Task: estimate the HSE06 fit to orders, Monte Carlo result for orthorhombic BiWO$_4$ (Pna2$_1$) (transition: Néel).
Answer: Néel temperature by the fit to orders in HSE06 64 K

Task: estimate the HSE06 fit to orders, Monte Carlo result for BaMn2N2 (I4/mmm) (transition: Néel).
Answer: Néel temperature by the fit to orders in HSE06 1149 K

Task: estimate the HSE06 fit to orders, Monte Carlo result for orthorhombic CuO (Pbcm) (transition: Néel) (remark: from a model that lacks a coupling along its rows).
Answer: Néel temperature by the fit to orders in HSE06 86 K
When CuO (C2/c) is measured, the Néel temperature is 230 K (by magnetic susceptibility, on a polycrystal).

Task: estimate the HSE06 fit to orders, Monte Carlo result for Na6Co2O5 (P42/mnm) (transition: Néel).
Answer: Néel temperature by the fit to orders in HSE06 41 K

Q: What does HSE06 fit to orders, Monte Carlo give for tetragonal CsMnAs (P4/nmm) (remark: classical, and 408 K with the quantum factor)?
A: The Néel temperature by the fit to orders in HSE06 is 291 K.

Q: What does HSE06 fit to orders, Monte Carlo give for orthorhombic TmFeO$_3$ (remark: classical, and 673 K with the quantum factor)?
A: The Néel temperature by the fit to orders in HSE06 is 481 K.
When TmFeO3 (Pnma) is measured, the Néel temperature is 631 K.

Task: estimate the HSE06 fit to orders, Monte Carlo result for orthorhombic CaCrSb (Pnma) (remark: classical, and 290 K with the quantum factor).
Answer: Néel temperature by the fit to orders in HSE06 207 K

Q: What does HSE06 fit to orders, Monte Carlo give for orthorhombic La$_2$CuO$_4$ (transition: Néel)?
A: The Néel temperature by the fit to orders in HSE06 is 209 K.
Measurements on it find a Néel temperature of 310 K (single crystal, oxygen stoichiometric).

Task: estimate the HSE06 fit to orders, Monte Carlo result for Ni6O5F2 (R-3m) (transition: Néel) (remark: from a model that lacks a coupling along its rows).
Answer: Néel temperature by the fit to orders in HSE06 276 K

Task: estimate the HSE06 fit to orders, Monte Carlo result for hexagonal NiO (P6$_3$/mmc) (transition: Néel) (remark: from a model that lacks a coupling along its rows).
Answer: Néel temperature by the fit to orders in HSE06 325 K
When NiO (Fm-3m) is measured, the Néel temperature is 525 K (bulk).

Task: estimate the HSE06 fit to orders, Monte Carlo result for monoclinic Cu$_4$Fe$_2$O$_5$ (C2) (transition: Néel).
Answer: Néel temperature by the fit to orders in HSE06 326 K

Q: What does HSE06 fit to orders, Monte Carlo give for orthorhombic CoF$_3$ (Cmmm) (remark: classical, and 756 K with the quantum factor)?
A: The Néel temperature by the fit to orders in HSE06 is 504 K.
Experiment gives CoF3 (R-3c) a Néel temperature of 460 K.

Task: estimate the HSE06 fit to orders, Monte Carlo result for tetragonal FeO (I4$_1$/acd) (transition: Néel).
Answer: Néel temperature by the fit to orders in HSE06 169 K
Measurements on FeO (fcc Fe sublattice, Fm-3m) find a Néel temperature of 198 K.

Task: estimate the HSE06 fit to orders, Monte Carlo result for CsCr2OsO6 (P6322) (transition: Néel).
Answer: Néel temperature by the fit to orders in HSE06 79 K

Task: estimate the HSE06 fit to orders, Monte Carlo result for orthorhombic CaMnO$_3$ (Pnma) (transition: Néel).
Answer: Néel temperature by the fit to orders in HSE06 66 K
In the lab, it shows a Néel temperature of 123 K (perovskite).